Calculated properties

Mn$_2$Ba$_2$Sb$_2$O [P6$_3$/mmc, #194]; HSE; calculated smallest direct gap 1.62 eV; calculated band gap with SOC 1.29 eV; vs expt.: band gap = 0.59 eV (single crystal, transport gap)
LiClO4 [Pnma]; HSE; calculated smallest direct gap 8.43 eV; mass density 2.40 g/cm3; vs expt.: density = 2.428 g/cm³ (orthorhombic)
RbCsBr$_4$Cl$_2$ [Pmn2$_1$, #31], spin-paired calculation; r2SCAN+rVV10; calculated smallest direct gap 2.72 eV
TeO2 [P3121]; r2SCAN+rVV10; calculated smallest direct gap 3.03 eV; vs expt.: TeO2 (alpha-TeO2 (paratellurite), P41212): smallest direct gap = 3.79 eV (powder, diffuse reflectance spectroscopy)
Sc$_3$La$_5$O$_{12}$ [P-1, #2]; HSE; calculated smallest direct gap 5.68 eV
HfLuO$_3$F [P-1, #2]; HSE; calculated smallest direct gap 6.48 eV
Br$_2$I$_2$Cl$_2$ [P-1, #2]; HSE06+D3; calculated smallest direct gap 2.44 eV; mass density 3.90 g/cm3
Na5AgSb2S6 [Pm]; HSE; calculated smallest direct gap 3.04 eV; mass density 3.13 g/cm3
double perovskite WZnCa$_2$O$_6$; HSE; calculated smallest direct gap 4.69 eV
Na$_2$B$_2$F$_4$H$_4$ [P3m1, #156]; HSE; calculated smallest direct gap 7.71 eV
Li3YF6 [Pmn21]; HSE; calculated smallest direct gap 9.19 eV
B<sub>28</sub>N<sub>28</sub>Zn [P321]; HSE; calculated smallest direct gap 4.59 eV
TiNiCa$_2$O$_6$ [C2/m, #12]; HSE; calculated smallest direct gap 1.96 eV
PdCl$_2$ [C2/m, #12]; HSE; calculated smallest direct gap 2.75 eV
SnPtS [Pca2$_1$, #29]; HSE; calculated smallest direct gap 1.22 eV
RbBF4 [Cmcm]; r2SCAN+rVV10; calculated smallest direct gap 8.44 eV
Cs$_2$BaTe$_2$O$_6$ [R-3m, #166]; HSE; calculated smallest direct gap 4.80 eV
BeLa$_2$BaO$_5$ [I4/mcm, #140]; HSE; calculated smallest direct gap 5.11 eV
ZnKP$_3$O$_9$ [P-6c2, #188]; HSE; calculated smallest direct gap 6.91 eV
AlLuF$_6$ [P4$_2$/mcm, #132]; HSE; calculated smallest direct gap 9.72 eV
SrO [P6$_3$/mmc, #194]; r²SCAN; calculated smallest direct gap 3.82 eV; vs expt.: SrO (phase not stated): smallest direct gap = 5.79 eV (2 K, at X)
PaScBa$_2$O$_6$ [Fm-3m, #225]; HSE; calculated smallest direct gap 5.48 eV
RaHBr [P4/nmm, #129]; HSE; calculated smallest direct gap 4.44 eV
In$_2$Ca$_3$Si$_3$O$_{12}$ [Ia-3d, #230]; HSE; calculated smallest direct gap 5.67 eV
BP$_3$N$_6$ [P6$_3$/m, #176]; r²SCAN; calculated smallest direct gap 1.64 eV
TlNa$_2$SbS$_3$ [P2$_1$3, #198]; HSE; calculated smallest direct gap 2.49 eV; calculated band gap with SOC 2.06 eV
PtRb$_2$I$_6$ [I4/m, #87]; HSE; calculated smallest direct gap 1.47 eV; vs expt.: PtRb2I6 (Fm-3m): band gap = 1.33 eV (powder)
BiAgS$_2$ [Fd-3m, #227]; HSE; calculated smallest direct gap 2.29 eV
BeHg$_2$BiF$_7$ [P-1, #2]; HSE; calculated smallest direct gap 4.13 eV; calculated band gap with SOC 3.90 eV; mass density 6.90 g/cm3; energy above the lowest-energy combination of other phases 12 meV per atom
Bi$_4$O$_7$ [P-1, #2]; HSE; calculated smallest direct gap 2.29 eV; calculated band gap with SOC 2.13 eV; vs expt.: band gap = 1.82 eV (powder, UV-vis diffuse reflectance)
MgKP [P4/nmm, #129]; HSE; calculated smallest direct gap 2.54 eV
SrICl$_3$ [R3m, #160]; HSE; calculated smallest direct gap 2.69 eV